compound  symmetry  system  experiment  theory  remark  top zone-centre optical mode [cm⁻¹]
SrCdZnAs2  No. 156  -  -  r²SCAN+D4  without LO-TO splitting  192
wurtzite GaAs  P63mc  +1.2% biaxial strain in the (0001) plane  GaAs (P63mc): highest zone-centre phonon 267 cm⁻¹ (nanostructure, Raman scattering at room temperature)  GFN1-xTB (tight binding)  without LO-TO splitting  208
ZrNb7N8  No. 10  -  -  PET-OMat-S (machine-learned potential)  without LO-TO splitting  571
HgNO3  No. 160  -  -  DFT (PBEsol)  without LO-TO splitting  1266
LiRuN  No. 186  +1.6% biaxial strain in the (0001) plane  -  DFT (PBE)  without LO-TO splitting  603
A15 Mo3Os  Pm-3n  +2.4% biaxial strain in the (001) plane  -  DFT (PBE)  without LO-TO splitting  265
ordered Cd0.5Zn0.5S  No. 115  -  -  rev-vdW-DF2  without LO-TO splitting  297
Na2CaSe2  No. 72  -  -  PET-OMat-S+D3(BJ) (machine-learned potential)  without LO-TO splitting  280
B1 ScN  -  -  ScN (Fm-3m): highest zone-centre phonon 340.7 cm⁻¹ (film, spectroscopic ellipsometry)  DFT (PBE)  without LO-TO splitting  282
MnFePd3Ni3  No. 99  -  -  MACE-MPA-0 (machine-learned potential)  without LO-TO splitting  238
Ti3AlC  Pm-3m  -  -  DFT (PBEsol)  without LO-TO splitting  709
cuprite Cu2O  -  +1.2% biaxial strain in the (111) plane  unstrained Cu2O (cuprite, Pn-3m): highest zone-centre phonon 605 cm⁻¹ (single crystal, infrared reflectance with Kramers-Kronig transformation)  DFT (PBEsol)  without LO-TO splitting  661
SnO2  No. 155  -  SnO2 (P42/mnm): highest zone-centre phonon 781 cm⁻¹ (Raman)  PBE+D3  without LO-TO splitting  783
Ba2OBr2  No. 72  on the lattice of Ba2OI2  -  DFT (LDA)  without LO-TO splitting  389
MnBi2S4  -  isolated sheet  -  DFT (PBEsol)  without LO-TO splitting  279
AlB2-type NbB2  P6/mmm  -  -  PET-OMAD-S (machine-learned potential)  without LO-TO splitting  764